tetragonal lithium calcium germanate (Li₂CaGeO₄) in #121 (-1% (001) biaxial strain) was studied in DFT-PBEsol, where its unit cell dimension a equals 5.075 Å, its lattice constant c equals 6.672 Å, its density equals 3.684 g cm⁻³, its average nearest-neighbour interatomic distance equals 1.885 Å, its minimum first-shell distance around O equals 1.769 Å and its maximum first-shell bond length around oxygen equals 1.947 Å. In experiments on unstrained Li2CaGeO4 (I-42m), a = 5.141, c = 6.595 Å. rhombohedral ordered CuIn₀.₅Al₀.₅O₂ in #166 (+1% axial strain in the [0001] direction) was studied in DFT-PBE, where its calculated band gap equals 0.70 eV. hexagonal PdMg₂ in #180 was studied in DFT-r2SCAN, where its D(E) averaged from about 0.4 eV below to about 0.4 eV above EF equals 0.344 states/eV per atom. monoclinic Zn₂As₃I in #15 was studied in DFT-PBE, where its density equals 5.484 g cm⁻³, its average nearest-neighbour interatomic distance equals 2.536 Å, its unit cell dimension a equals 8.090 Å, its lattice constant b equals 9.375 Å, its lattice constant c equals 7.820 Å and its conventional unit cell angle β equals 99.89 °. orthorhombic VRb₂As in #19 was studied in DFT-PBE, where its unit cell dimension a equals 6.030 Å, its lattice constant b equals 8.122 Å and its lattice constant c equals 14.18 Å. Within MEAM (force field), fluorite-type platinum dialuminide (-1% (001) biaxial strain) is found to have an E(ε) − E(0) of -11.16 meV/atom and an average in-plane stress (tensile positive) of 9.217 GPa. Within WC, SrCaZr2O6 in P4/mmm is found to have a calculated lowest direct band-gap energy E_dir of 3.584 eV. Within SevenNet-0 (machine-learned potential), Hf2ZrSnO8 in P-42m is found to have a heat of formation of -2.99 eV/atom. hexagonal V₂Ti₃Ge₃ in #193 was studied in PBE+D2, where its D(E) averaged from about 0.4 eV below to about 0.4 eV above EF equals 0.747 states/eV per atom. trigonal Ga₂InScO₆ in #156 was studied in DFT-PBE, where its volume per atom equals 12.1 Å³ per atom. Within WC, monoclinic Al₅Cu₃ in #6 (-3.6% (001) biaxial strain) is found to have a D(E) averaged from about 0.2 eV below to about 0.2 eV above EF of 0.274 states/eV per atom. Within rev-vdW-DF2, tetragonal ordered Hf₀.₅Zr₀.₅O₂ in #119 (remark: without LO-TO splitting) is found to have an ω_max(Γ) of 622 cm⁻¹. MoGeSi in I4mm (-0.75% uniaxial strain along [001]) was studied in DFT (LDA), where its D(E) averaged from about 0.2 eV below to about 0.2 eV above EF equals 0.109 states/eV per atom. Within DFT-PBEsol, rhombohedral Ga₃YO₆ in #146 (-3% (0001) biaxial strain, out-of-plane dimension fixed) (remark: doubtful: it includes the strain energy of another functional's geometry) is found to have an E(ε) − E(0) of 3.999 meV/atom. Y2AlGaO6 in R3 was studied in DFT-PBEsol (remark: doubtful), where its hole effective mass (harmonic mean over directions) equals 1.808 m_0. tetragonal VHfO₄ in #119 (input structure: Imm2) was studied in DFT (LDA), where its net magnetic moment μ equals 0.15 Bohr magnetons per atom. orthorhombic SnMnLiO₄ in #74 was studied in PBE+U, where its unit cell dimension a equals 5.891 Å, its lattice constant b equals 6.226 Å and its lattice constant c equals 9.171 Å. tetragonal barium iron niobate (Ba₂FeNbO₆) in #123 (+1.6% (110) biaxial strain) was studied in LAK, where its D(E) averaged from about 0.2 eV below to about 0.2 eV above EF equals 0.100 states/eV per atom, its spin polarisation in the vicinity of the Fermi level equals -42.38 % and its largest single-site spin moment (m_max) equals 4.089 μB. tetragonal germanium diselenide (GeSe₂) in #122 (+3% axial strain in the [001] direction) was studied in DFT-PBEsol, where its volume per atom equals 26.9 Å³ per atom. A sheet of PbZrBr6 (-1.5% biaxial strain in its plane) was studied in DFT (LDA), where its E_vac − E_CBM equals 4.34 eV. hexagonal palladium diselenide (PdSe₂) in #194 (at p = 3 GPa) was studied in revPBE (remark: doubtful: it includes the strain energy of another functional's geometry), where its enthalpy referenced to the octahedrally coordinated 1T polymorph equals 258.4 meV/atom. Within DFT-PBEsol, rhombohedral PtNi in #166 (at p = 1.5 GPa) is found to have a net magnetic moment μ of 0.49 Bohr magnetons per atom. When PtNi (disordered, Fm-3m) at ambient pressure is measured, the saturation moment per atom is 0.25 μB (disordered, vibrating sample magnetometer). Within MS2, monoclinic ordered K₀.₅Li₀.₅HTe in #6 (+1.6% axial strain in the [001] direction) is found to have a hole effective mass (harmonic mean over directions) of 0.913 m_0. Within DFT (LDA), Ba2TiNbO6 in P4/mmm (remark: doubtful: it includes the strain energy of another functional's geometry) is found to have a heat of formation of -3.43 eV/atom.